orthorhombic PbO2 (lead dioxide) [Pnma] / r²SCAN / a 8.101 Å / unit cell dimension b 3.521 Å / cell parameter along the c axis 5.643 Å / volumetric mass density 9.871 g/cm^3 / average nearest-neighbor distance 2.216 Å; vs measured: PbO2 (phase not stated): density 9375 kg/m³ (tetragonal)
monoclinic ordered In0.4Ga0.6P0.8Sb0.2 [Cm], -2.4% strain applied along the [010] axis / r²SCAN / a 13.43 Å / unit cell dimension b 3.978 Å / cell parameter along the c axis 10.02 Å / volumetric mass density 4.825 g/cm^3 / average nearest-neighbor distance 2.421 Å / distance from phosphorus to the closest atom in its first coordination shell 2.365 Å
tetragonal Pt5PbGe [P4/mmm] / GGA-PBEsol / a 4.020 Å / cell parameter along the c axis 7.198 Å / volumetric mass density 17.92 g/cm^3 / average nearest-neighbor distance 2.600 Å
monoclinic MnPd4Pt [C2/m], (001) plane strained biaxially by +2% / GGA-PBEsol / a 4.834 Å / unit cell dimension b 8.358 Å / cell parameter along the c axis 4.681 Å / volumetric mass density 12.64 g/cm^3 / average nearest-neighbor distance 2.717 Å / distance from platinum to the closest atom in its first coordination shell 2.718 Å
tetragonal Ta4Mn [I4/m] / r²SCAN / a 7.272 Å / cell parameter along the c axis 3.133 Å / volumetric mass density 15.61 g/cm^3 / average nearest-neighbor distance 2.682 Å
hexagonal MgZrTe2 [P63/mmc], under 2 GPa pressure / HSE / a 3.996 Å / cell parameter along the c axis 14.03 Å / volumetric mass density 6.348 g/cm^3 / average nearest-neighbor distance 2.887 Å / distance from zirconium to the closest atom in its first coordination shell 2.920 Å / first-shell Zr bond distance (max.) 2.920 Å
monoclinic Cd4Hg2SeTe5 [Cm], under 1 GPa pressure / HSE / a 16.88 Å / unit cell dimension b 4.558 Å / cell parameter along the c axis 10.86 Å / volumetric mass density 6.473 g/cm^3 / average nearest-neighbor distance 2.763 Å / distance from cadmium to the closest atom in its first coordination shell 2.655 Å
orthorhombic Nd3Fe3Ge7 [Amm2] / GGA-PBE / a 4.345 Å / unit cell dimension b 4.327 Å / cell parameter along the c axis 26.28 Å
rhombohedral TcF6 (technetium hexafluoride) [R-3], under 2 GPa pressure / r²SCAN+D3(BJ) / a 4.750 Å / cell parameter along the c axis 13.10 Å / volumetric mass density 4.123 g/cm^3 / average nearest-neighbor distance 1.822 Å / distance from technetium to the closest atom in its first coordination shell 1.822 Å / first-shell Tc bond distance (max.) 1.822 Å; vs measured: TcF6 (Im-3m) at ambient pressure: density 3.02 g/cm³
monoclinic Hg3Bi2S2Cl8 [C2/m], (100) plane strained biaxially by +0.8% / r²SCAN+D3(BJ) / a 12.98 Å / unit cell dimension b 7.486 Å / cell parameter along the c axis 9.365 Å / volumetric mass density 5.628 g/cm^3 / average nearest-neighbor distance 2.591 Å / distance from mercury to the closest atom in its first coordination shell 2.398 Å; vs measured: Hg3Bi2S2Cl8 (C2/m): a = 12.938, b = 7.383, c = 9.261 Å (on the paper's own axes); unstrained Hg3Bi2S2Cl8 (monoclinic): density 5.744 g/cm³ (X-ray density)
orthorhombic ordered LuSc3Sb0.5As3.5 [Imm2], +2% strain applied along the [010] axis / r²SCAN / a 7.885 Å / unit cell dimension b 11.38 Å / cell parameter along the c axis 7.882 Å / volumetric mass density 5.944 g/cm^3 / average nearest-neighbor distance 2.759 Å / distance from antimony to the closest atom in its first coordination shell 2.817 Å
Sc3Ni2Cu [P-3m1], -2.4% biaxial strain in the (0001) plane / r²SCAN / a 4.382 Å / cell parameter along the c axis 11.27 Å / volumetric mass density 5.596 g/cm^3 / average nearest-neighbor distance 2.693 Å / distance from copper to the closest atom in its first coordination shell 2.695 Å / first-shell Cu bond distance (max.) 2.858 Å
rhombohedral Cs2InBiI6 [R3] / GGA-PBEsol / a 8.825 Å / cell parameter along the c axis 20.90 Å / volumetric mass density 4.775 g/cm^3 / average nearest-neighbor distance 3.246 Å / distance from iodine to the closest atom in its first coordination shell 3.065 Å / first-shell I bond distance (max.) 3.196 Å
hexagonal Hf2N2Se [P63/mmc] / r²SCAN / a 3.607 Å / cell parameter along the c axis 13.15 Å / volumetric mass density 10.40 g/cm^3 / average nearest-neighbor distance 2.277 Å
Ta3Nb4C2N5 [R3m], at 4 GPa / r²SCAN / a 3.127 Å / cell parameter along the c axis 53.50 Å / volumetric mass density 11.09 g/cm^3 / average nearest-neighbor distance 2.180 Å / distance from niobium to the closest atom in its first coordination shell 2.168 Å / first-shell Nb bond distance (max.) 2.324 Å
W2CoAl3 [R-3m], -1.5% biaxial strain in the (0001) plane / r²SCAN / a 4.907 Å / cell parameter along the c axis 11.42 Å / volumetric mass density 10.62 g/cm^3 / average nearest-neighbor distance 2.492 Å / distance from tungsten to the closest atom in its first coordination shell 2.731 Å / first-shell W bond distance (max.) 3.030 Å
beta-tin monoselenide, (001) plane strained biaxially by +3% / r²SCAN+rVV10 / a 4.375 Å / unit cell dimension b 12.15 Å / cell parameter along the c axis 4.157 Å / volumetric mass density 5.945 g/cm^3 / average nearest-neighbor distance 2.706 Å / distance from selenium to the closest atom in its first coordination shell 2.706 Å; vs measured: unstrained SnSe (Pnma): density 6.179 g/cm³ (273 K)
trigonal Rh4NiCu5 [P3m1], (0001) plane strained biaxially by -0.5% / GGA-PBEsol / a 2.594 Å / cell parameter along the c axis 21.08 Å / volumetric mass density 10.65 g/cm^3 / average nearest-neighbor distance 2.545 Å / distance from rhodium to the closest atom in its first coordination shell 2.539 Å / first-shell Rh bond distance (max.) 2.658 Å
rhombohedral Pb2CGe [R3m], -0.75% strain applied along the [0001] axis / r²SCAN / a 4.100 Å / cell parameter along the c axis 20.70 Å / volumetric mass density 8.251 g/cm^3 / average nearest-neighbor distance 2.423 Å / distance from germanium to the closest atom in its first coordination shell 2.656 Å / first-shell Ge bond distance (max.) 2.756 Å
monoclinic HfTa2Pt2S10 [C2/m], (001) plane strained biaxially by +3% / r²SCAN+D3(BJ) / a 13.44 Å / unit cell dimension b 3.584 Å / cell parameter along the c axis 12.88 Å / volumetric mass density 6.718 g/cm^3 / average nearest-neighbor distance 2.415 Å / distance from platinum to the closest atom in its first coordination shell 2.373 Å
rhombohedral ordered In0.5Ga0.5S0.5Se0.5 [R3m], (0001) plane strained biaxially by +0.8% / HSE06+D3 / a 3.830 Å / cell parameter along the c axis 49.39 Å / volumetric mass density 4.692 g/cm^3 / average nearest-neighbor distance 2.498 Å / distance from gallium to the closest atom in its first coordination shell 2.408 Å / first-shell Ga bond distance (max.) 2.631 Å
monoclinic TiSnPt2S8 [C2/m], -0.8% strain applied along the [001] axis / r²SCAN / a 11.85 Å / unit cell dimension b 7.139 Å / cell parameter along the c axis 7.113 Å / volumetric mass density 5.366 g/cm^3 / average nearest-neighbor distance 2.417 Å / distance from platinum to the closest atom in its first coordination shell 2.390 Å
Co2RuNi2Al5 [P4mm], -1.5% uniaxial strain along [001] / GGA-PBEsol / a 2.924 Å / cell parameter along the c axis 13.81 Å / volumetric mass density 6.626 g/cm^3 / average nearest-neighbor distance 2.476 Å / distance from ruthenium to the closest atom in its first coordination shell 2.510 Å / first-shell Ru bond distance (max.) 2.528 Å
NpSn3 [P4/mmm] / GGA-PBEsol / a 4.586 Å / cell parameter along the c axis 4.534 Å / volumetric mass density 10.33 g/cm^3 / average nearest-neighbor distance 3.224 Å